Simulation summary

Q: What does DFT-r2SCAN give for cubic Co2Cr3O12 (P213)?
A: The volume is 13.9 Å³ per atom.

Task: estimate the DFT-r2SCAN result for cubic Sr4Zn3Si20 (Pm-3n).
Answer: mean energy of a set of vacancies 1.64 eV

Q: What does DFT-r2SCAN give for cubic Zr3TaC4 (Pm-3m)?
A: The density is 8.35 g/cm³, the energy above competing phases is 26 meV/atom, the cohesive energy is 7.87 eV/atom and the states at Fermi level is 0.20 per eV per atom.

Q: What does DFT-r2SCAN give for tetragonal ThNH (P4/nmm)?
A: The magnetic moment is 0.00 μB per atom.

Q: What does DFT-r2SCAN give for Ti3Si2N6 (R-3m)?
A: The bulk modulus is 119 GPa.

Task: estimate the DFT-r2SCAN result for rhombohedral LiBa2Ag16 (R3m).
Answer: density 8.50 g/cm³, energy above competing phases 3 meV/atom, cohesive energy 2.84 eV/atom and states at Fermi level 0.24 per eV per atom

Task: estimate the r2SCAN+U result for trigonal HgMnWO6 (P312).
Answer: density 8.13 g/cm³

Task: estimate the DFT-r2SCAN result for trigonal ZrCu2P2 (P-3m1).
Answer: density 6.05 g/cm³, energy above competing phases -79 meV/atom, cohesive energy 4.83 eV/atom and states at Fermi level 0.11 per eV per atom

Task: estimate the DFT-HSE06 result for monoclinic GeTa2O6 (Cc).
Answer: computed least direct gap 3.35 eV and computed band gap with spin-orbit coupling 3.28 eV

Q: What does r2SCAN+rVV10 give for chromatite (CaCrO4)?
A: The volume is 13.4 Å³ per atom.
When it is measured, the volume is 13.89 Å³/atom (diffraction).

Q: What does r2SCAN+rVV10 give for the (120) facet of orthorhombic ordered Cd0.25Zn0.75S (Pmn21)?
A: The surface energy is 0.61 J/m².

Q: What does DFT-r2SCAN give for rhombohedral BaSiN2 (R3)?
A: The density is 4.98 g/cm³, the energy above competing phases is 295 meV/atom and the cohesive energy is 5.15 eV/atom.